DFT results

At the PBE level, cubic KLaZr2O6 (space group Fm-3m) shows an average volume per atom of 14.4 Å³/atom. According to PET-OMat-S (machine-learned potential), orthorhombic NaCaAsO4 (space group Pnma) (+4.5% (001) biaxial strain) has an average volume per atom of 15.7 Å³/atom. Measurements on unstrained NaCaAsO4 (Pnma) find a volume of 14.32 Å³/atom (173 K, diffraction). According to GFN1-xTB (tight binding), orthorhombic InGa2P2As (space group Imm2) (uniaxial strain ε = +2.4% along [100]) has an average volume per atom of 24.0 Å³/atom. At the BLYP level, alpha-silicon nitride (+4.5% shear deformation between [1-100] and [0001]) shows an average electron effective mass of 0.70 mₑ. As measured, Si3N4 (amorphous) has an electron mass of 0.5 m_e (film, approximate value). According to LDA, AlB4As5 (space group Fmm2) has a density of states N(E) averaged over approximately E_F ± 0.2 eV of 0.238 states/eV per atom. According to PW91, tetragonal Ba2MnMoO6 (space group P4/mmm) has a density of states N(E) averaged over approximately E_F ± 0.2 eV of 0.257 states/eV per atom, a spin polarisation near the Fermi level of -15.32 % and a highest spin magnetic moment among all atomic sites of 3.282 μ_B. As measured, Ba2MnMoO6 (cubic rock-salt-ordered double perovskite, Fm-3m) has an ordered moment of 4.04 μB (powder, for Mn, neutron diffraction). At the MACE-MPA-0 (machine-learned potential) level, orthorhombic WCoPtNi (space group Pmmm) (-0.8% (001) biaxial strain) shows a strain energy E_s of 2.219 meV/atom and a ⟨σ_∥⟩ (tension positive) of -3.429 GPa. According to PBE+D3(BJ), hexagonal NbSn3Se8 (space group P-6m2) (uniaxial strain ε = -1.2% along [11-20]) has a density of states N(E) averaged over approximately E_F ± 0.4 eV of 0.503 states/eV per atom, a strain energy E_s of 0.991 meV/atom and a uniaxial stress σ (positive in tension) of -1.115 GPa. At the r2SCAN level, MnSn2 (space group I4/mcm) (+1% uniaxial strain along [100]) shows a calculated band gap of 0.00 eV. At the r2SCAN level, WS3 (space group Pm-3m) (+3% biaxial strain in the (001) plane) (remark: without LO-TO splitting) shows a highest phonon wavenumber at q = 0 (without LO–TO splitting) of 359 1/cm. At the PBEsol level, orthorhombic vanadium dioxide (space group Pnma) (+5.4% shear deformation between [100] and [001]) shows a calculated band gap of 0.00 eV. In the lab, unstrained VO2 (monoclinic M1, P21/c) shows a band gap of 0.7 eV (approximate, insulating phase below 68 C). According to PBE, L11 CoPt (ferromagnetic order) has a density of states N(E) averaged over approximately E_F ± 0.4 eV of 1.094 states/eV per atom, a spin polarisation near the Fermi level of -61.91 % and a highest spin magnetic moment among all atomic sites of 1.899 μ_B. When CoPt (P4/mmm) is measured, the ordered moment is 1.7 μB (for Co, on a powder). According to SevenNet-l3i5 (machine-learned potential), monoclinic Ru3Rh2 (space group C2/m) (+2.25% shear deformation between [001] and [010]) has a strain energy E_s of 1.521 meV/atom and a shear stress of 1.544 GPa. According to PBE, ilmenite zinc metastannate has a calculated band gap of 1.33 eV. Experiment gives it a band gap of 3.7 eV (powder, optical absorption). According to LDA, tetragonal HfTaSi2 (space group P4/mmm) has a compression modulus of 156 GPa. At the PBE level, trigonal ZrSi5C6 (space group P3m1) shows a mass per unit volume of 3.673 g/cc, an average nearest-neighbor distance of 1.920 Å, an a-axis lattice constant of 3.168 Å, a unit-cell edge length c of 15.80 Å and an average of the 4 shortest interatomic distances from the Zr site of 2.128 Å. According to PBE+U, orthorhombic Gd6Pt2Ga (space group Immm) has a highest spin magnetic moment among all atomic sites of 7.020 μ_B. At the rev-vdW-DF2 level, HfNbN2 (space group P4/mmm) shows an average volume per atom of 11.2 Å³/atom. At the PBE level, AgAl3 (space group R-3m) (on the lattice of NiAl3) shows an average Fermi velocity of 9.110 10⁵ m/s, a direction-averaged Drude plasma frequency of 9.440 eV, an ab-plane unscreened plasma frequency of 10.03 eV, a Drude plasma energy ħω_p along the c axis of 8.145 eV, a ρ_0λ averaged over transport directions of 6.767 10⁻¹⁶ Ω m² and a basal-plane ρλ of 6.218 10⁻¹⁶ Ω m². At the GW (G0W0 from PBE) level, tetragonal NaSb2NbO6 (space group P4mm) shows a calculated band gap of 1.24 eV. At the AM05 level, trigonal B3SbN2As2 (space group P3m1) shows a density of states N(E) averaged over approximately E_F ± 0.2 eV of 0.157 states/eV per atom. At the PBE level, hexagonal titanium dioxide (space group P6222) shows a calculated band gap of 3.35 eV. Experimentally, TiO2 (phase not stated) has a band gap of 3.0 eV (bulk). According to PBE, cubic magnesium silicide (space group Fm-3m) has a formation energy of -0.15 eV/atom. In the lab, it shows a formation enthalpy of -63.59 kJ/mol (cubic). At the LDA level, trigonal TaWMoP3 (space group P3m1) shows an average volume per atom of 14.4 Å³/atom.